First-principles data

According to HSEsol, a Rb2MgCl2Br2(100) slab (space group I4/mmm, no. 139) (5.0 Å slab) has an E_vac − E_CBM of 1.59 eV.
According to DFT-r2SCAN, Mg substituting for Ca (17-fold site) in CaSi3 (space group I4/mmm) (1 in 16) has a substitution energy of 1.96 eV.
At the DFT-r2SCAN level, the neutral V_Pt defect in Ru3Pt2 (space group I4/mmm, no. 139) (calculated in a cell of 25 atoms) shows an average nearest-neighbor outward relaxation at the defect site of -0.034 angstrom and a largest host-atom relaxation distance of 0.082 angstrom.
At the PET-OMAD-S (machine-learned potential) level, a Ba2CdP2(100) slab (space group Cmc21, no. 36) (6.7 Å slab) shows a surface energy σ of 0.82 J/m2.
According to DFT-HSE06, a SnGe2(110) slab (space group Imma, no. 74) (hydrogen-terminated film, 9.9 Å thick) has an IP of 4.93 eV.
At the DFT-HSE06 level, a GaAlSe3(11-20) slab (space group R3c, no. 161) (9.7 Å slab) (remark: doubtful: the cells may differ in a second way, such as a distortion that only some of them made, so their differences needn't come from the stated change) shows an E_vac − E_CBM of 4.10 eV.
At the r2SCANh level, Al2InGa3PAs5 (space group R3, no. 146) (remark: doubtful: it includes the strain energy of another functional's geometry) shows an alloy formation enthalpy from the R3 parent compounds In3Ga3PAs5 and Al3Ga3PAs5 of -0.744 meV/atom.
At the DFT-r2SCAN level, the Ni_Fe defect (16-fold site) in HfFe5 (space group F-43m, no. 216) (1 out of 20) shows a substitution energy of 0.67 eV.
According to MGGAC, a slab cut parallel to the (110) plane of TaOsSb (thickness: approx. 13 Å, indexing: ordered cell, substitution: Bi for outermost Sb) has an IP of 4.29 eV.
According to DFT-r2SCAN, the Pb_Au defect in AuCoS2 (space group P2/c, no. 13) (1 out of 8) has a substitution energy of 0.18 eV.
According to DFT (LDA), a wurtzite LiBr(10-10) slab (10.7 Å slab) has a calculated bandgap of 4.69 eV. Experimentally, bulk LiBr (Fm-3m) has an optical gap of 7.2 eV (lowest absorption peak).
According to DFT-HSE06, the Mn_Ti defect in TiGaAl (space group I41/amd, no. 141) (1 out of 8) has a density of states N(E) averaged over approximately EF ± 0.4 eV of 0.312 states/eV per atom, a spin polarization near EF of -0.24 %, a M_tot per cell of 3.716 Bohr magnetons and a maximum local spin moment of 4.003 Bohr magnetons.
At the r2SCAN+D3(BJ) level, the Au_Sn defect (site 1 of 7) in CdSn7O8 (space group P4mm, no. 99) (1 out of 14) (remark: doubtful: the cells may differ in a second way, such as a distortion that only some of them made, so their differences needn't come from the stated change) shows a relative change in volume per atom of 0.107 %.
According to DFT-PBEsol, the Zn_In defect in InGa3N2Sb2 (space group C2, no. 5) (1 out of 4) has a substitution energy of 0.19 eV.
At the DFT (LDA) level, an In2PBi(110) slab (space group I-42d, no. 122) (6.7 Å slab) shows an E_vac − E_CBM of 4.71 eV.
At the DFT-r2SCAN level, the Fe_In defect in InGaZnO4 (space group R3m, no. 160) (1 out of 4) shows a substitution energy of 1.02 eV.
At the DFT (LDA) level, K2NaH3Cl6 (space group C2/m, no. 12) (remark: doubtful: it includes the strain energy of another functional's geometry) shows a formation energy of -1.38 eV/atom.
According to PET-OMat-S (machine-learned potential), Y2PdAs2 (space group P63mc, no. 186) has a formation energy of -1.32 eV/atom.
At the LMBJ level, AgZnPS2O2 (space group C2, no. 5) (remark: doubtful) shows a direction-averaged hole mass mh (harmonic mean) of 1.250 m_e.
According to TM, YScN2 (space group C2/m, no. 12) has a calculated E_LUMO − E_HOMO of 0.121 eV.
At the r2SCAN+D4 level, a BaCaAu2(110) slab (space group P4/mmm, no. 123) (5.3 Å slab) shows a density of states N(E) averaged over approximately EF ± 0.2 eV of 0.700 states/eV per atom.
At the DFT-HSE06 level, HfSi2C3 (space group Imm2) shows a cell volume per atom of 11.9 A^3/atom.
At the WC level, Ti2Pd2InBi (space group I-42d, no. 122) (remark: doubtful) shows an electron effective mass of 0.84 m_e.
According to DFT-PBEsol, V4WSn (space group Cmmm) has a density of states N(E) averaged over approximately EF ± 0.4 eV of 0.934 states/eV per atom and an alloy formation enthalpy from the Cmmm parent compounds V5Sn and W5Sn of 68.78 meV/atom.
At the PET-MAD-S 1.6 (machine-learned potential) level, Hf2GaN (space group R3m, no. 160) shows a polycrystalline shear modulus in the Voigt-Reuss-Hill approximation of 104.6 GPa, a VRH-averaged elastic modulus E of 254.6 GPa, an elastic tensor component C11 of 289.9 GPa, an elastic tensor component C12 of 74.91 GPa, an elastic tensor component C13 of 84.20 GPa and an elastic tensor component C33 of 286.0 GPa.
According to DFT-PBEsol, the Sn_Pb defect (site 1 of 2) in SrCaPb2Te4 (space group P2/m, no. 10) (1 out of 8) has a substitution energy of 0.30 eV.
At the PET-MAD-S 1.6 (machine-learned potential) level, Zn4Cd3InGa4 (space group I4mm, no. 107) shows a formation energy of 0.07 eV/atom.
According to DFT-HSE06, MgRh3B (space group Pm-3m) has a bulk elastic modulus of 200 GPa.
According to DFT-r2SCAN, LaNb2Al4 (space group I4/mmm, no. 139) has an a-axis lattice constant of 7.048 angstrom and a lattice parameter c of 5.469 angstrom.
At the BEEF-vdW level, Sr2LaFe3O9 (space group P-3m1, no. 164) shows a net spin moment of 0.68 μ_B/atom.
At the DFT-r2SCAN level, a neutral I vacancy in BaSn2F5I (space group Pmma) (36-atom cell, from the pure elements) shows a defect formation enthalpy ΔHf of 3.30 eV.
According to DFT (LDA), a (001) film of TaRh (about 11 Å thick ({0001} on the underlying hexagonal axes), with Ir for the outermost Rh) has a work function of 4.80 eV.